We ran MACE-MPA-0 (machine-learned potential) on Al2GaAs3 [Cm] (Cm site ordering, fraction of unlike pairs = 39%) and found that its E_form is -0.4 eV/atom.
When ZrGeSi [C2/c] is calculated with PBEsol, the average volume per atom is 17 A^3/atom.
When Ga2InP3 [I-4m2] ([100] axis strained uniaxially by -3.6%) is calculated with r2SCAN+D3(BJ), the harmonic mean of the directional hole effective masses is 0.231 m₀, the E_strain is 11.92 meV/atom and the applied uniaxial stress (σ > 0 for tension) is -4.972 GPa.
When ScBaGeH [P-6m2] is calculated with PBEsol, the average volume per atom is 22 A^3/atom.
When Co6ZrVGe5 [P-6m2] is calculated with PBEsol, the N(E) within ~0.4 eV of EF is 0.786 states/eV per atom.
We ran AM05 on cubic CrN (remark: not the ground state) and found that its N(E) within ~0.2 eV of EF is 0.986 states/eV per atom, its mean Fermi velocity ⟨vF⟩ is 2.941 10⁵ m/s, its spin polarization near the Fermi level is 36.61 % and its largest on-site spin moment is 1.527 μB. As measured, it has an ordered moment of 2.4 μB (for Cr, in the orthorhombic phase below the Néel point, by neutron diffraction).
When PbCdSSe [P3m1] is calculated with PW91, the harmonic mean of the directional hole effective masses is 0.709 m₀.
We ran MACE-MPA-0 (machine-learned potential) on Zn5Mg3Te8 [Pm] (remark: without LO-TO splitting) and found that its top zone-centre optical mode is 257 cm-1.
We ran r²SCAN on RuZrSr2O6 [I4/m] ((001)-plane biaxial strain: -3%) and found that its lattice parameter a is 5.497 Å, its unit-cell edge length c is 8.291 Å, its density is 6.145 g/cm³, its nearest-neighbor distance averaged over all atoms is 2.096 Å, its shortest Zr nearest-neighbour distance is 2.031 Å and its longest Zr–X distance (X = first-shell neighbor) is 2.115 Å.
We ran PBE on InCaRbP2 [P-4m2] and found that its E_form is -0.6 eV/atom.
We ran PBE+D3(BJ) on ferroelectric CsH2PO4 and found that its average volume per atom is 15 A^3/atom. When it is measured, the volume is 14.64 Å³/atom (diffraction).
We ran TPSS on Pt2Co3Si10 [I4/mmm] ((100)-plane biaxial strain: -0.5%) and found that its N(E) within ~0.4 eV of EF is 0.229 states/eV per atom.